Ba3CaMn4O12 (R32); PBE+U; formation energy per atom -2.4 eV/atom
Ga<sub>4</sub>PAsSb<sub>2</sub> (#6); PBE; formation energy per atom -0.2 eV/atom
CuAu-ordered GaInP<sub>2</sub>, +1% isotropic strain within the (001) plane; PBE; volume per atom 24 Å³/atom
MoCd<sub>2</sub>SiO<sub>6</sub> (#225); r²SCAN; calculated VBM–CBM gap 0.0 eV
ZnMg<sub>3</sub>O<sub>4</sub> (#65); PBE; calculated minimum vertical band gap 3.202 eV
LiTi3S6 (P-3m1), +1% biaxial strain in the (0001) plane; PBE+D3(BJ); lattice parameter a 3.400 Å; unit cell dimension c 17.08 Å; density 3.330 g/cm³; avg. NN distance r<sub>NN</sub> 2.431 Å; d<sub>min</sub>(Li–first shell) 2.506 Å; d<sub>max</sub> from Li to its first coordination shell 2.506 Å
double perovskite ReSr<sub>2</sub>LiO<sub>6</sub> (#225), under uniaxial strain of +2% in the [111] direction; PBEsol; calculated VBM–CBM gap 1.8 eV
PbCsI<sub>2</sub>Br (#123), pressurized to 4 GPa; LDA; volume per atom 38 Å³/atom [measured: PbCsI2Br (P21/m) at ambient pressure: volume = 48.16 Å³/atom (295 K, diffraction)]